Simulation summary

* tetragonal NbAu₆Ni in P4/mmm: WC (remark: doubtful: a missing or small moment may come from starting with too little spin, or none) net spin moment 0.00 μB/atom
* FePt3 in I4/mmm, -1.5% biaxial strain in the (001) plane: r2SCAN+rVV10 net spin moment 1.06 μB/atom [measured: unstrained Fe0.25Pt0.75 (alloy, Fm-3m): saturation moment per atom 0.94 μB (4.2 K, magnetization)]
* rhombohedral BiCrO₃ in R3c: DFT (r2SCAN) (remark: not the ground state) net spin moment 0.60 μB/atom [measured: BiCrO3 (C2/c): saturation moment per atom 0.01 μB (in a saturating field, approximate weak net moment of antiferromagnet, below 120 K)]
* orthorhombic Y₂FeC in Immm, under biaxial strain of -0.5% in the (001) plane: SOGGA net spin moment 0.19 μB/atom
* Mn3Si2Te6 in P-31c: MS0 (remark: not the ground state) net spin moment 1.36 μB/atom
* orthorhombic HoSCl in Pmmn, pressurized to 2 GPa: rev-vdW-DF2 net spin moment 1.33 μB/atom
* tetragonal MgLa₂CoCu in P4/mmm, constrained to the MgLa₂CoAg lattice: DFT (PBEsol) net spin moment 0.00 μB/atom
* tetragonal Sc₃Cu₄ in I4/mmm, under biaxial strain of +0.8% in the (001) plane: HISS net spin moment 0.13 μB/atom
* tetragonal Na₂MnSiSe₄ in P4̄: r2SCANh net spin moment 0.00 μB/atom
* NdPd2Sn2 in I4/mmm: DFT (PBEsol) net spin moment 0.72 μB/atom
* hexagonal Sc₃Hf₃MnTeSe in P6̄, ↑↓↑↓ spin stacking of (101̄0) planes: DFT (PBEsol) net spin moment 0.00 μB/atom
* tetragonal Ba₂Fe₂OSe₂Br₂ in I4/mmm: DFT (PBEsol) net spin moment 0.86 μB/atom
* Ir3Co in I4/mmm, +2% uniaxial strain along [001], other dimensions held: hybrid DFT (HSE06) net spin moment 0.68 μB/atom
* Mg2VO3 in Immm, +2% uniaxial strain along [010], other dimensions held: DFT (PBEsol) net spin moment 0.00 μB/atom
* tetragonal Ti₄CrCN₄ in I4mm: hybrid DFT (HSE06) net spin moment 0.26 μB/atom
* trigonal BaCuSO₆ in P312: DFT (r2SCAN) net spin moment 0.11 μB/atom